Within DFT (LDA), Al3In3PAs5 [P3m1] (ε_biax = +3% in the (0001) plane) is found to have an out-of-plane strain ε⊥ for the (0001) orientation of -1.654 %.

Within DFT-r2SCAN, antiperovskite SnCo3C [Pm-3m] (ε_biax = +2.4% in the (001) plane) is found to have a magnetic moment per atom of 0.60 μB/atom.

Within DFT-PBEsol, Pb2ZrHfO6 [Pmm2] is found to have a calculated band gap Eg of 2.15 eV.

Sn2Na6S7 [C2/c] was studied in DFT-PBE, where its unit-cell parameter a equals 9.576 Å, its b lattice parameter equals 10.84 Å, its unit-cell parameter c equals 15.38 Å, its volumetric mass density equals 2.582 g/cm^3, its mean distance to the closest neighbouring atom equals 2.593 Å and its interaxial angle β in the conventional cell equals 105.0 deg. When it is measured, a = 9.395, b = 10.719, c = 15.671 Å (structure determination, on the paper's own axes).

Within r²SCAN+D3(BJ)-ATM, Zn2MgCd3O6 [P31m] (uniaxial strain ε = +0.5% along [11-20]) is found to have a cell volume per atom of 13.8 A^3/atom.

Au2Th [P6/mmm] (under an applied pressure of 6 GPa) was studied in SevenNet-0 (machine-learned potential) (remark: without LO-TO splitting), where its highest phonon wavenumber at q = 0 (without LO–TO splitting) equals 131 cm^-1.

potassium niobate (KNbO3) [Amm2] (ε_biax = +1% in the (100) plane) was studied in PET-OMat-S (machine-learned potential), where its cell volume per atom equals 13.9 A^3/atom. Measurements on unstrained KNbO3 (Amm2) find a volume of 12.94 Å³/atom (diffraction).

rock-salt rubidium bromide (under an applied pressure of 1 GPa) was studied in PET-MAD-S 1.6 (machine-learned potential), where its cell volume per atom equals 39.0 A^3/atom. In the lab, RbBr (Fm-3m) at ambient pressure shows a volume of 40.65 Å³/atom (diffraction).

silica (SiO2) [Cc] (uniaxial strain ε = -4.5% along [100]) was studied in DFT-PBEsol, where its cell volume per atom equals 15.1 A^3/atom. In experiments on unstrained SiO2 (Cc), the volume is 14.74 Å³/atom (diffraction).

MgCu4Sn [F-43m] (+0.75% uniaxial strain along [110]) was studied in DFT-PBE, where its cell volume per atom equals 14.9 A^3/atom.

Within DFT-PBE, WTeO6 [Fm-3m] is found to have a cell volume per atom of 14.2 A^3/atom.

Within PET-OMAD-S (machine-learned potential), TaLi2O2 [P-3m1] is found to have a cell volume per atom of 8.9 A^3/atom.

CuLaAsCl [R3m] was studied in PET-MAD-S 1.6 (machine-learned potential), where its formation energy equals -1.00 eV atom⁻¹.

CdAg2Mg [Fm-3m] was studied in PET-OMAD-S (machine-learned potential) (remark: without LO-TO splitting), where its highest phonon wavenumber at q = 0 (without LO–TO splitting) equals 216 cm^-1.

Pb2Pd [I4/mcm] was studied in WC, where its DOS within ~0.2 eV of EF equals 0.490 states/eV per atom.

β-magnesium arsenide (ε_biax = -2% in the (10-10) plane) was studied in revTPSS, where its cell volume per atom equals 20.8 A^3/atom. Measurements on unstrained Mg3As2 (Pn-3m) find a volume of 22.70 Å³/atom (diffraction).

Within DFT-PBE, CoIr [R-3m] (remark: not the ground state) is found to have a unit-cell parameter a of 2.663 Å, a unit-cell parameter c of 12.62 Å, a volumetric mass density of 16.14 g/cm^3, a mean distance to the closest neighbouring atom of 2.606 Å, a shortest Co–X distance (X in the first shell) of 2.606 Å and a longest center-to-vertex distance in the Co coordination polyhedron of 2.663 Å.

A sheet of GeO (on the lattice of NiO) was studied in DFT-HSE06, where its calculated Eg^dir equals 2.816 eV.

HfGeSi4O12 [C2] was studied in MACE-MPA-0+D3(BJ) (machine-learned potential), where its formation energy equals -2.86 eV atom⁻¹.

Within DFT-PBEsol, InAu2Sb [P4/mmm] is found to have a mean Fermi velocity ⟨vF⟩ of 8.672 10⁵ m/s.

Within GW (G0W0@PBE), zinc-blende CdSe [F-43m] is found to have a calculated Eg^dir of 1.134 eV. In the lab, CdSe (F-43m) shows a band gap of 1.7 eV (zincblende, 300 K).

CoRh [P3m1] was studied in DFT-PBEsol, where its cell volume per atom equals 12.1 A^3/atom.

Within PET-OMat-S (machine-learned potential), molybdenum mononitride (MoN) [P6_3/mmc] is found to have a polycrystalline shear modulus in the Voigt-Reuss-Hill approximation of 203.1 GPa, a Hill-averaged Young's modulus of 511.9 GPa, an elastic stiffness coefficient c11 of 581.8 GPa, an elastic stiffness coefficient c12 of 227.2 GPa, an elastic stiffness coefficient c13 of 216.2 GPa and an elastic stiffness coefficient c33 of 737.9 GPa. In the lab, MoN (P63mc) shows a shear modulus of 190 GPa (ultrasonic sound velocities).

Within DFT-PBE, Co4FeZr18Si4 [Pm] is found to have a magnetic moment per atom of 0.04 μB/atom.